When Zr2CaTeO8 (Cmmm) is calculated with DFT-r2SCAN, the atomic volume is 12.8 A^3/atom.
We ran DFT-r2SCAN on Pt12SrB6 (R-3m) and found that its atomic volume is 14.8 A^3/atom.
We ran DFT-r2SCAN on Ir2AlO6 (P321) and found that its atomic volume is 9.9 A^3/atom.
We ran r2SCAN+rVV10 on La2BaTe3 (Immm) and found that its atomic volume is 36.2 A^3/atom.
We ran DFT-r2SCAN on Au4AgCu (C2/m) and found that its atomic volume is 16.6 A^3/atom.
We ran DFT-r2SCAN on Hf3RhC (Cmcm) and found that its atomic volume is 16.7 A^3/atom.
We ran r2SCAN+rVV10 on UCdCa2S6 (R3) and found that its atomic volume is 24.4 A^3/atom.
We ran DFT-r2SCAN on Zn3Au3Mg (R-3) and found that its atomic volume is 17.2 A^3/atom.
When Sr5CaMg4 (P4/mmm) is calculated with DFT-r2SCAN, the atomic volume is 39.5 A^3/atom.
When NpO5As (C2/c) is calculated with DFT-r2SCAN, the atomic volume is 16.1 A^3/atom.
We ran DFT-r2SCAN on Cu6Ba2As3 (P-62m) and found that its atomic volume is 21.3 A^3/atom.
When C16H32N8O4PtS4 (P-1) is calculated with r2SCAN+rVV10, the atomic volume is 9.4 A^3/atom.
When AlTe (aluminum monotelluride) (P-6m2) is calculated with r2SCAN+rVV10, the atomic volume is 31.3 A^3/atom.
We ran r2SCAN+rVV10 on Zn2CaK2Se4 (C2/m) and found that its atomic volume is 26.2 A^3/atom.
We ran DFT-r2SCAN on InTh2 (I4/mcm) and found that its atomic volume is 30.8 A^3/atom.
When Cs2HgO2 (I4/mmm) is calculated with r2SCAN+rVV10, the atomic volume is 27.4 A^3/atom. In the lab, Cs2HgO2 (I4/mmm) shows a volume of 27.46 Å³/atom (diffraction).
We ran DFT-r2SCAN on RhNi2Co (Ama2) and found that its atomic volume is 11.6 A^3/atom.
We ran r2SCAN+U+rVV10 on MnCu2Cs3Cl8 (P21/m) and found that its atomic volume is 28.9 A^3/atom.
We ran DFT-r2SCAN on In2AgBa6N (P21/c) and found that its atomic volume is 40.6 A^3/atom.
We ran r2SCAN+rVV10 on NH5VO6P (Pca21) and found that its atomic volume is 9.5 A^3/atom. As measured, it has a volume of 9.93 Å³/atom (diffraction).
We ran DFT-r2SCAN on SnIn2Ni3 (P6/mmm) and found that its atomic volume is 17.0 A^3/atom.
When PdNiSc (C2/m) is calculated with DFT-r2SCAN, the atomic volume is 14.9 A^3/atom.
We ran DFT-r2SCAN on Zr3CrCo8 (R3m) and found that its atomic volume is 13.6 A^3/atom.
When Dy2Si2O7 (P-1) is calculated with DFT-r2SCAN, the atomic volume is 11.9 A^3/atom. Experiment gives it a volume of 12.03 Å³/atom (293 K, diffraction).